Computed values

monoclinic TaW3S7Se in Pm, monoclinic, P_S defect (site 5 of 7), 1 in 28 by r2SCAN+D3(BJ)-ATM → density of states N(E) averaged over approximately EF ± 0.4 eV 0.244 states/eV per atom
Fe4CoAl, (110) film, about 8 Å thick, with Sn for the outermost Al by GGA-PBEsol → density of states N(E) averaged over approximately EF ± 0.2 eV 0.898 states/eV per atom, spin polarisation of the electronic states near the Fermi level -33.20 %, maximum atom-resolved spin moment 2.671 μB
tetragonal Zr2PdBi3 in P-4m2, tetragonal by GGA-PBEsol → mean atomic volume 23.5 Å3/atom
orthorhombic PtOF2 in Pca2_1, orthorhombic by SevenNet-l3i5+D3(BJ) (machine-learned potential) → formation energy -0.93 eV per atom
wurtzite-derived orthorhombic zinc tin nitride in Pna2_1, orthorhombic by GGA-PBEsol → mean atomic volume 13.4 Å3/atom
monoclinic Cu3O2F2 in P2_1/c, monoclinic, (010) surface, 12.0 Å film by r2SCAN+D3(BJ)-ATM → ionization energy 5.94 eV
trigonal Mg5ZnO6 in P-3m1, trigonal, V_Mg^0 defect (site 2 of 3), 48-atom cell by revPBE0 → theoretical energy of the lowest unoccupied state relative to the highest occupied state 0.000 eV, total spin magnetic moment of the cell 2 μB, maximum atom-resolved spin moment 0.295 μB
rhombohedral Ga2Al2N3P in R3m, rhombohedral, (11-20) surface, 4.9 Å film by r²SCAN → avg. NN distance rNN 1.909 angstrom, slab thickness between the outermost nuclei 4.450 angstrom, separation of the closest pair of atoms 1.806 angstrom
monoclinic Ba3Sr3Ir3Al2Ga in Cm, monoclinic by DFT-LDA (remark: doubtful: it includes the strain energy of another functional's geometry) → formation energy referenced to the R3m phases of BaSrIrGa and BaSrIrAl -2.159 meV atom⁻¹
trigonal Sn4S6SeTe in P3m1, trigonal, Se_Sn^0 defect (site 4 of 4), 36-atom cell by r2SCAN+D3(BJ) → density of states N(E) averaged over approximately EF ± 0.4 eV 0.156 states/eV per atom
MnAu2Ga in Fm-3m, (110) surface, 6.7 Å film by WC (remark: doubtful: it includes the strain energy of another functional's geometry) → surface energy σ 1.15 J/m^2
orthorhombic Rb2GeClIBr2 in Immm, orthorhombic by optB88-vdW → B0 21 GPa
trigonal KNaCd2Sb2 in P-3m1, trigonal, (11-20) surface, 7.2 Å film by GGA-PBEsol → work function φ 3.86 eV
monoclinic Fr2Na3LiP2 in Pm, monoclinic by GGA-PBEsol → B0 17 GPa
trigonal RbLiHgF6 in P312, trigonal by HSE (remark: doubtful: it includes the strain energy of another functional's geometry) → formation energy -1.68 eV per atom
hexagonal TiIrGe in P-6m2, hexagonal by HSE → elastic modulus C33 379.0 GPa, elastic modulus C44 64.68 GPa, Poisson's ratio (Hill) 0.322, polycrystalline longitudinal sound velocity 5.376 km/s, isotropic aggregate VS 2.753 km/s, Debye temperature ΘD from the average sound velocity 373.9 K [expt.: TiIrGe (Pnma): Debye temperature 399 K (polycrystal, calorimetric, T^3 term of low-temperature specific heat)]
hexagonal FePdNi6 in P-6m2, hexagonal, V_Ni^0 defect (site 2 of 2), 24-atom cell, from the pure elements by GGA-PBEsol → ΔEf 1.54 eV
TiMnRuAl in F-43m, Mo substituting for Mn, 1 in 8 by r2SCAN+rVV10 (remark: doubtful) → total spin magnetic moment of the cell 22.33 μB
monoclinic barium tungstate in C2/c, monoclinic, Pd_W defect, 1 in 4 by r²SCAN → energy of substitution 12.17 eV
Fe2Ir in Cmcm, (001) surface, 8.0 Å film by GGA-PBEsol (remark: not the ground state; doubtful) → work function φ 5.14 eV
tetragonal V3Mo2Rh in P4/mmm, tetragonal, (110) surface, 4.3 Å film by GGA-PBEsol → density of states N(E) averaged over approximately EF ± 0.2 eV 1.375 states/eV per atom
tetragonal Ti3GeO8 in P-4m2, tetragonal, Nb_Ti defect (site 1 of 2), 1 in 12 by SevenNet-0 (machine-learned potential) → energy of substitution 1.54 eV
orthorhombic CsKMoOF5 in Imm2, orthorhombic by r²SCAN → net magnetization 0.11 μB/atom
Y8RuCu2 in C2/m, (110) surface, 9.6 Å film by MACE-MPA-0 (machine-learned potential) → surface energy σ 0.88 J/m^2
tetragonal Pt4Si in P4/nmm, tetragonal, (100) surface, 3.9 Å film by GGA-PBEsol → surface energy σ 1.99 J/m^2
hexagonal Al5Si in P-62m, hexagonal, (10-10) surface, 12.7 Å film by DFT-LDA → work function φ 4.35 eV
cubic NbIrPb in F-43m, cubic by HISS → VRH shear modulus G 71.96 GPa, polycrystalline Young's modulus (Hill) 191.9 GPa, elastic modulus C11 288.8 GPa, elastic modulus C12 143.9 GPa, elastic modulus C44 71.64 GPa, Poisson's ratio (Hill) 0.334
trigonal CaIr2O6 in P-31m, trigonal, (11-20) surface, 5.2 Å film by GGA-PBEsol (remark: doubtful) → work function φ 5.62 eV
tetragonal lithium hexafluoroplatinate(IV) in P4_2/mnm, tetragonal by r²SCAN → mean atomic volume 10.8 Å3/atom [expt.: volume 10.93 Å³/atom (150 K, diffraction)]
Li2BaSiSSe3 in Cm, Te substituting for S, 1 in 8 by evGW0@PBEsol → theoretical maximum gap around the Fermi energy 3.300 eV, theoretical energy of the lowest unoccupied state relative to the highest occupied state 3.300 eV
rhombohedral Au3AgZn4 in R-3m, rhombohedral by WC → density of states N(E) averaged over approximately EF ± 0.2 eV 0.237 states/eV per atom
orthorhombic Bi3Sb5O4S8 in Imm2, orthorhombic by r2SCAN+D3(BJ) → strong optical absorption onset E_onset at 10 μm⁻¹ 0.997 eV, R(589 nm) 47.40 %, real part of the complex refractive index at 589 nm 3.511, optical constant k at λ = 589 nm 2.520, real part of the complex refractive index at 193 nm 1.284, optical constant k at λ = 193 nm 2.232